DFT results

tetragonal ZnCu2GeSe4 [I-4] by LDA -> volume 20.7 Å3/atom; vs observed: ZnCu2GeSe4 (I-42m): volume = 21.73 Å³/atom (diffraction)
CsCP [R3m] by PBEsol -> volume 39.2 Å3/atom
trigonal RuLiF6 [P312], biaxially strained by +2.4% in the (0001) plane by r2SCAN-L -> volume 12.0 Å3/atom
tetragonal Al5N4As [I-4m2] by HSE12s -> volume 12.1 Å3/atom
CsOsF6 [R-3m] by LDA -> volume 16.4 Å3/atom
HBr phase III [Cmc21], pressure: 0.5 GPa by HSE06+D3 -> volume 22.6 Å3/atom; vs observed: HBr (Cmc21) at ambient pressure: volume = 23.36 Å³/atom (diffraction)
tetragonal NbLaMg2O6 [I4/m] by r2SCAN+rVV10 -> volume 13.8 Å3/atom
cubic Cu2AgTa [Fm-3m] by PET-MAD-S 1.6 (machine-learned potential) -> volume 14.3 Å3/atom
tetragonal TiNaK2OF5 [I4mm] by AM05 -> volume 15.0 Å3/atom
tetragonal AgPtMg2 [P4/mmm] by optB88-vdW -> volume 17.0 Å3/atom
hexagonal SnCoMg2 [P63/mmc], +2% [11-20] uniaxial strain by PBEsol -> volume 18.0 Å3/atom
orthorhombic Al2CuPt [Cmme] by PBEsol -> volume 13.7 Å3/atom